Computed values

According to PBEsol, Ir2S3 (Pbcn) has a lattice constant a of 8.425 Å, a lattice constant b of 5.995 Å, a lattice constant c of 6.118 Å, a density of 10.33 g/cm³, a mean distance to the nearest neighbour of 2.317 Å and a mean distance from S to its 4 nearest neighbours of 2.363 Å. Experimentally, Ir2S3 (Pbcn) has a density of 10.2 g/cm³.
According to r2SCAN, CaFe2Ni3 (P6/mmm) has a lattice constant a of 5.076 Å and a lattice constant c of 3.815 Å.
At the r2SCAN level, ZrCu2Zn (Fm-3m) shows a lattice constant a of 6.161 Å. Experiment gives it a = 6.18 Å (diffraction).
At the PBEsol level, InBi2Se4 (Pbam) shows a lattice constant a of 7.240 Å, a lattice constant b of 11.51 Å, a lattice constant c of 4.461 Å, a density of 7.584 g/cm³, a mean distance to the nearest neighbour of 2.813 Å and a mean distance from In to its 6 nearest neighbours of 2.803 Å.
According to r2SCAN, Si substituting for C (next to 3 Nb and 2 Ta) in TaNbC2 (P-6m2) (1 in 16) has a lattice constant a of 3.734 Å, a lattice constant c of 4.471 Å, a mean distance from the doped site to its 5 nearest neighbours of 2.389 Å and a change in volume per atom of 3.079 %.
At the r2SCAN level, Ta3Ag (Pm-3n) shows a lattice constant a of 5.214 Å, a density of 15.25 g/cm³, a mean distance to the nearest neighbour of 2.684 Å and a mean distance from Ta to its 14 nearest neighbours of 3.030 Å.
At the r2SCAN level, TaMoCo5Pt (Amm2) shows a lattice constant a of 4.235 Å, a lattice constant b of 5.261 Å and a lattice constant c of 8.905 Å.
According to r2SCAN, zirconium replacing aluminum (ZrAl) in Ta4AlC3 MAX phase (25% Zr doping) has a lattice constant a of 3.127 Å, a lattice constant c of 24.55 Å, a mean distance from the doped site to its 12 nearest neighbours of 3.154 Å and a change in volume per atom of 1.724 %.
According to r2SCAN, silicon replacing gallium (SiGa) (site 3 of 3) in In2Ga3Al2N7 (Cm) (11.1% Si doping) has a lattice constant a of 10.78 Å, a lattice constant b of 3.237 Å, a lattice constant c of 9.766 Å, a mean distance from the doped site to its 4 nearest neighbours of 1.790 Å and a change in volume per atom of -0.369 %.
At the r2SCAN level, Y substituting for W in WAs2 (C2/m) (1 in 12) shows a lattice constant a of 9.176 Å, a lattice constant b of 3.382 Å, a lattice constant c of 7.749 Å, a mean distance from the doped site to its 11 nearest neighbours of 2.926 Å and a change in volume per atom of 2.570 %.
At the r2SCAN level, oxygen replacing nitrogen (ON) (site 6 of 6) in Sc2In3GaN6 (Cm) (1/24 substitution) shows a lattice constant a of 10.15 Å, a lattice constant b of 4.567 Å, a lattice constant c of 6.427 Å, a mean distance from the doped site to its 6 nearest neighbours of 2.332 Å and a change in volume per atom of 0.653 %.
At the r2SCAN level, Sc10In3Sb3 (P-62m) shows a lattice constant a of 8.415 Å and a lattice constant c of 6.087 Å.